{"compound": "h-BN", "space_group": "P63/mmc", "system": "+1% biaxial strain in the (0001) plane", "method": "LDA", "calculated lowest direct band-gap energy E_dir [eV]": 3.325, "experimental value": "BN (hexagonal (h-BN), P63/mmc): smallest direct gap = 6.45 eV (film, doped, 300 K, photocurrent excitation spectroscopy)"}
{"compound": "Fe5Pd4Pt", "space_group": "P4/mmm", "method": "r²SCAN", "net magnetization [μB per atom]": 1.73}
{"compound": "Mo4SSe7", "space_group": "Cm", "system": "+0.8% equibiaxial strain in (100)", "method": "PBE+D3(BJ)", "remark": "doubtful", "conduction-band effective mass [m_e]": 0.57}
{"compound": "magnesium aluminate (MgAl2O4)", "space_group": "Pnma", "method": "GGA-PBE", "formation enthalpy [eV per atom]": -2.85, "experimental value": "MgAl2O4 (spinel, Fd-3m): formation enthalpy = -2299.9 kJ/mol, or -3.4053 eV/atom"}
{"compound": "SiGeS4", "space_group": "P21", "method": "GGA-PBE", "directional harmonic mean hole mass ⟨1/mh*⟩⁻¹ [m_e]": 1.606}
{"compound": "NbMnP", "space_group": "Pnma", "system": "-2% uniaxial strain parallel to [010]", "method": "GGA-PBE", "maximum first-shell bond length around manganese [Å]": 2.950, "mean ε_trans [%]": 0.978}
{"compound": "anti-CdI2-type dititanium oxide", "method": "MS2", "remark": "doubtful: it includes the strain energy of another functional's geometry", "formation enthalpy [eV per atom]": -1.86}
{"compound": "3R-MoSSe", "space_group": "R3m", "system": "+2% equibiaxial strain in (0001)", "method": "GFN1-xTB (tight binding)", "remark": "doubtful: it relaxed to a cell whose proportions differ from the given one's by over 8%", "volume [A^3/atom]": 19.4}